With r2SCAN, we obtain for Sn6Au3Ni2Co [C2/m, No. 12] a lattice constant a of 12.75 Å, a lattice constant b of 4.122 Å, a lattice parameter c of 8.886 Å and a lattice angle β of the conventional cell of 92.25 °.
Calculations on Mn4GaC2As [P-6m2] with PBEsol yield an incompressibility of 198 GPa.
With MS-PBEl, we obtain for Sn2Ga3PtY3 [P31m, No. 157] a density of states within about 0.4 eV of the Fermi energy of 0.462 states/eV per atom.
Calculations on the (110) surface of SrB6 [Pm-3m] (8.9 Å film) with PET-MAD-S 1.6+D3(BJ) (machine-learned potential) yield a surface energy of 3.49 J/m2.
With r2SCAN, we obtain for Sn6AsTe3S2 [C2/m, No. 12] a calculated electronic band gap of 0.00 eV.
Calculations on Hg2Cd3ZnS6 [P1, No. 1] with PBEsol (remark: doubtful) yield a one-third of the trace of the high-frequency dielectric tensor of 7.534 and a mean long-wavelength refractive index of 2.745.
With r2SCAN+D3(BJ), we obtain for In2ScY2 (100) [P4/mbm, No. 127] (15.6 Å thick) a density of states within about 0.2 eV of the Fermi energy of 0.925 states/eV per atom.
With PBEsol, we obtain for neutral Cu at an interstitial site (Cu_i) in AmOCl [P4/nmm, No. 129] (calculated in a cell of 24 atoms) (remark: doubtful) a density of states within about 0.4 eV of the Fermi energy of 1.319 states/eV per atom and a spin polarization around the Fermi energy of 100 %.
With PET-MAD-S 1.6+D3(BJ) (machine-learned potential), we obtain for ordered Cs0.8K0.2Au [P4/mmm, No. 123] an incompressibility of 14 GPa.
Calculations on a neutral Pd-on-Cu antisite (5-fold site) in La2PdCu3Ge4 [P-4m2] (30-atom cell, from the pure elements) with r2SCAN yield an E_form of -0.82 eV.
Calculations on Ag substituting for Cu in Zr3PdCu2Al3 [P-62m] (1 in 12) with PET-OMAD-S (machine-learned potential) yield an energy of substitution of 0.45 eV.
Calculations on an isolated sheet of Bi2PoSe2 [R3m, No. 160] (2L) with vdW-DF-C09 (remark: doubtful) yield a VBM depth below vacuum of 6.09 eV.
With r2SCAN, we obtain for Sn4Rh3 (100) [C2/m, No. 12] (6.3 Å thick) a work function φ of 4.25 eV.
Calculations on CrNb5 (010) [Cmmm, No. 65] (13.4 Å thick) with HSE12s (remark: doubtful: it includes the strain energy of another functional's geometry) yield a surface energy of 2.22 J/m2.
With MACE-MPA-0 (machine-learned potential), we obtain for SnCr6NbGe5 [P-6m2, No. 187] an E_f of 0.02 eV/atom.
Calculations on Co8Ir3Fe3 [Cmmm, No. 65] with PBEsol yield a magnetic moment per atom of 1.42 μB per atom.
Calculations on In2Co [I4/mcm, No. 140] with PBEsol+DMFT yield a calculated electronic band gap of 0.00 eV.
Calculations on Bi substituting for Hf (Bi_Hf) in Pt2HfS6 [R-3, No. 148] (1 out of 4) with r2SCAN+D3(BJ) (remark: doubtful: the moment doesn't fit the electron count, so bands are partly filled on this k-mesh) yield a total magnetization of the cell of 0.756 Bohr magnetons and a maximum local spin moment of 0.079 Bohr magnetons.
With PBEsol, we obtain for Zn3Cu2PdHf3 [P-62m, No. 189] a density of states within about 0.4 eV of the Fermi energy of 0.672 states/eV per atom.
Calculations on RhLaBa2 (101) [P4/nmm, No. 129] (4.0 Å thick) with r2SCAN+SOC (remark: doubtful: it includes the strain energy of another functional's geometry) yield a surface energy of 0.57 J/m2.
Calculations on Pb3Mg2S3Se2 (11-20) [R3m, No. 160] (6.0 Å thick) with AM05 yield an electron affinity χ of 3.98 eV.
With PBEsol, we obtain for Re substituting for Ta in GdTaO4 [P2/c] (1 in 4) an energy of substitution of 5.84 eV.
Calculations on Sn2RbBr5 [Fmmm, No. 69] with DD-RSH-CAM yield a calculated largest Eg near the Fermi energy of 3.847 eV and a calculated HOMO-LUMO energy gap ΔEHL of 3.847 eV. Measurements on Sn2RbBr5 (I4/mcm) find an optical gap of 3.08 eV (powder, 295 K, diffuse reflectance).
Calculations on In2GaAl2As5 [C2] with PBEsol (remark: doubtful) yield a static εr of 15.5.